First-principles data

VWSi2C4 (P3m1) by r2SCAN meta-GGA → energy of formation -0.01 eV/atom
orthorhombic Ta2Mo3 (Fmmm, No. 69) by r2SCAN meta-GGA → energy of formation -0.06 eV/atom
tetragonal Ta4MoPd (P4/mmm, No. 123) by r2SCAN meta-GGA → energy of formation -0.13 eV/atom
tetragonal AgIn (P4/nmm, No. 129) by HSE06 hybrid DFT (remark: doubtful: it includes the strain energy of another functional's geometry) → energy of formation 0.03 eV/atom
monoclinic Sr2MgAlIn2 (Cm, No. 8) by r2SCAN+SOC (remark: doubtful: it includes the strain energy of another functional's geometry) → energy of formation -0.43 eV/atom
cubic V3CuN (Pm-3m, No. 221) by LAK → energy of formation -0.46 eV/atom
orthorhombic TiMnSn2O8 (Immm, No. 71) by DFT-LDA (remark: doubtful: it includes the strain energy of another functional's geometry) → energy of formation -2.23 eV/atom
Ag2CdSiTe4 (I-42m) by DFT (PBEsol) → energy of formation -0.12 eV/atom
hexagonal Si3P4 (P6_3/m, No. 176) by HSE06 hybrid DFT → energy of formation 0.06 eV/atom
tetragonal BaRhGe3 (I4mm, No. 107) by vdW-DF-C09 → energy of formation -0.66 eV/atom
NaYSeTe (R3m) by PET-MAD-S 1.6+D3(BJ) (machine-learned potential) → energy of formation -1.82 eV/atom
tetragonal Ru2CoAl3 (P4/mmm, No. 123) by RPA@PBEsol (remark: doubtful: it includes the strain energy of another functional's geometry) → energy of formation -0.59 eV/atom
IrAl (P3m1) by PET-OMat-S (machine-learned potential) → energy of formation -0.41 eV/atom; vs experiment: IrAl (Pm-3m): formation enthalpy = -185 kJ/mol, or -0.961 eV per atom (give or take 0.018, by direct synthesis calorimetry)
orthorhombic LuTaN2O (Ima2, No. 46) by DFT (PBEsol) → energy of formation -2.00 eV/atom
cubic ZrSi7 (Fm-3m, No. 225) by PET-MAD-S 1.6 (machine-learned potential) → energy of formation 0.32 eV/atom
tetragonal ZrIr2Ga (I4/mmm, No. 139) by MS1 → energy of formation -0.78 eV/atom
Mg4NbPN6 (Cm) by RPA@r2SCAN → energy of formation -1.02 eV/atom
rhombohedral ZrMnCo3Cu (R3m, No. 160) by AM05 (remark: doubtful: it includes the strain energy of another functional's geometry) → energy of formation -0.13 eV/atom
tetragonal Ti2Nb2N3 (I4/mmm, No. 139) by r2SCAN+SOC → energy of formation -1.49 eV/atom
tetragonal LuOBr (P4/nmm, No. 129) by LAK (remark: doubtful: it includes the strain energy of another functional's geometry) → energy of formation -3.20 eV/atom
Sc2C (Fd-3m) by r2SCAN+SOC → energy of formation -0.64 eV/atom
Sc3Pb2 (R-3m) by r2SCAN+rVV10 → energy of formation -0.35 eV/atom
trigonal LiInS2 (P3m1, No. 156) by RPA@r2SCAN → energy of formation -1.15 eV/atom
cubic Pt4Al3GaGe4 (P-43m, No. 215) by PET-MAD-S 1.6 (machine-learned potential) → energy of formation -0.64 eV/atom